DFT results

## HfTi2NbN4 (Cmmm)
HSE06 results
average DOS within approximately ±0.4 eV of the Fermi level: 0.328 states/eV per atom

## VW₅Mo₆ (Immm, #71)
r2SCAN results
lattice parameter a: 4.445 Å
unit-cell edge length b: 6.289 Å
unit-cell parameter c: 13.36 Å
calculated density: 13.75 g/cm³
average nearest-neighbor distance: 2.715 Å
shortest interatomic distance: 2.711 Å

## CsCrSe2 (R3m)
PBEsol results
bulk modulus B: 48 GPa

## ordered Mg₀.₂₅Zn₀.₇₅SiN₂ (C2, #5)
HSE06 results
calculated density: 4.474 g/cm³
average nearest-neighbor distance: 1.820 Å
lattice parameter a: 6.332 Å
unit-cell edge length b: 8.235 Å
unit-cell parameter c: 6.332 Å
conventional unit-cell parameter β: 90.00 deg

## MgY₂AlN (P4/mmm, #123), neutral Y vacancy, 30-atom host supercell
r2SCAN results
average DOS within approximately ±0.4 eV of the Fermi level: 0.389 states/eV per atom

## K₂MgCoH₆ (P3̄m1, #164), (112̄0)-oriented surface, thickness t = 5.7 Å
PET-OMat-S (machine-learned potential) results
surface energy γ: 0.16 J/m²

## ScGa₃Al₂N₆ (R3, #146), C incorporated on the N sublattice (site 2 of 4), site fraction 1/24
r2SCAN results
calculated width of the largest electronic gap close to EF: 2.505 eV
calculated energy gap between occupied and unoccupied states: 0.467 eV

## Sc₅SiSe₄, (100) thin film, film thickness ~9 Å, {310}-oriented with respect to the parent cubic axes
PBEsol results
average DOS within approximately ±0.2 eV of the Fermi level: 0.505 states/eV per atom

## Mg₂La₃In (P4/mmm, #123), (110)-oriented surface, thickness t = 13.8 Å
HSE06 results
calculated E_gap: 0.00 eV

## Ti₃MoPt (Cmcm, #63), (110)-oriented surface, thickness t = 8.5 Å
PBEsol results
workfunction: 4.00 eV

## ilmenite-type MgGeO3 (R-3), Ru substituting for Mg, 1 in 8
LDA results
remark: doubtful
calculated width of the largest electronic gap close to EF: 2.878 eV
observed: undoped MgGeO3 (Pbca): optical gap 5.68 eV (polycrystal, 295 K, diffuse reflectance)

## Ti₄InN₂S (P6̄m2, #187), neutral Ti vacancy (site 2 of 2), 32-atom host supercell
r2SCAN results
mean outward relaxation of the nearest neighbours around the defect: 0.075 Å
maximum host-atom displacement Δr_max: 0.087 Å

## Ti₄Ir₃ (P1̄, #2)
r2SCAN results
average DOS within approximately ±0.4 eV of the Fermi level: 0.752 states/eV per atom

## Mg₄ZrNb₃N₈ (R3̄m, #166), neutral Mg vacancy (site 1 of 2), 32-atom host supercell
optB86b-vdW results
remark: doubtful: the average over energy may be far from the value at the Fermi level itself, and can even change the other way
average DOS within approximately ±0.4 eV of the Fermi level: 0.242 states/eV per atom

## MgRh2Si (Fm-3m), (110) surface, 8.4 Å film
r2SCAN+D3(BJ) results
average DOS within approximately ±0.2 eV of the Fermi level: 0.433 states/eV per atom

## cubic ScF₃
TASK results
calculated E_gap: 7.96 eV

## RhSnTe (P21/c), (110) surface, 8.8 Å film
PET-OMAD-S+D3(BJ) (machine-learned potential) results
surface energy γ: 1.69 J/m²

## ordered Zn₀.₅Hg₀.₅Se₀.₁₂₅S₀.₁₂₅Te₀.₇₅ (Cm, #8)
PBEsol results
mean bond length at the Se site for 4-fold coordination: 2.674 Å
mean bond length at the S site for 4-fold coordination: 2.582 Å

## TaVCrC₂ (R3m, #160)
PBEsol results
lattice parameter a: 2.974 Å
unit-cell parameter c: 20.50 Å
calculated density: 9.771 g/cm³
average nearest-neighbor distance: 2.031 Å
shortest interatomic distance: 1.942 Å

## CoPtCu (I4mm), (100) surface, 6.7 Å film
PBEsol results
surface energy γ: 2.35 J/m²

## Ba₂IrNiZn₆ (R3̄m, #166), (112̄0)-oriented surface, thickness t = 13.2 Å
HSE06 results
remark: doubtful: it includes the strain energy of another functional's geometry
surface energy γ: 0.94 J/m²

## CoCuAl₅ (R3m, #160)
optPBE-vdW results
total magnetic moment per atom: 0.08 μB per atom

## TiNb₂Si₆ (C222, #21), (001)-oriented surface, thickness t = 19.7 Å
r2SCAN results
average nearest-neighbor distance: 2.562 Å
separation of the film's two opposite outermost atomic planes: 17.51 Å
shortest interatomic distance: 2.544 Å

## TiRuPtAl (P4mm), (110) surface, 4.4 Å film
r2SCAN+D3(BJ) results
surface energy γ: 2.22 J/m²

## V₅As₃ (C2/c, #15), Ge incorporated on the As sublattice (next to 2 As and 8 V), site fraction 1/12
r2SCAN results
lattice parameter a: 10.62 Å
unit-cell edge length b: 9.445 Å
unit-cell parameter c: 4.854 Å
average distance from the impurity site to the 10 nearest atoms: 2.551 Å
volumetric strain based on volume per atom: -0.141 %

## Ag₂Cu (C2/m, #12), In incorporated on the Ag sublattice (site 3 of 3), site fraction 1/24
HSE06 results
ΔE_sub: -0.39 eV

## InN (P4₂/mnm, #136)
PET-MAD-S 1.6 (machine-learned potential) results
volume per atom: 16.2 Å3/atom
observed: InN (P63mc): volume 15.39 Å³/atom (diffraction)

## MoMnFeAl (F4̄3m, #216), (110)-oriented surface, thickness t = 8.2 Å
rev-vdW-DF2 results
total magnetic moment per atom: 0.47 μB per atom

## BaTa2O6 (P-31m), (11-20) surface, 10.7 Å film
PBEsol results
ionization potential (IP): 7.14 eV

## Ir3Si (I4/mcm)
AM05 results
average DOS within approximately ±0.4 eV of the Fermi level: 0.610 states/eV per atom

## A15 Mo3Sn (Pm-3n), Si substituting for Sn, 1 in 8
HSE06 results
average DOS within approximately ±0.4 eV of the Fermi level: 0.451 states/eV per atom

## Sr₃Al₂SnGe (Imm2, #44), (100)-oriented surface, thickness t = 8.7 Å
v2-sregTM results
workfunction: 3.34 eV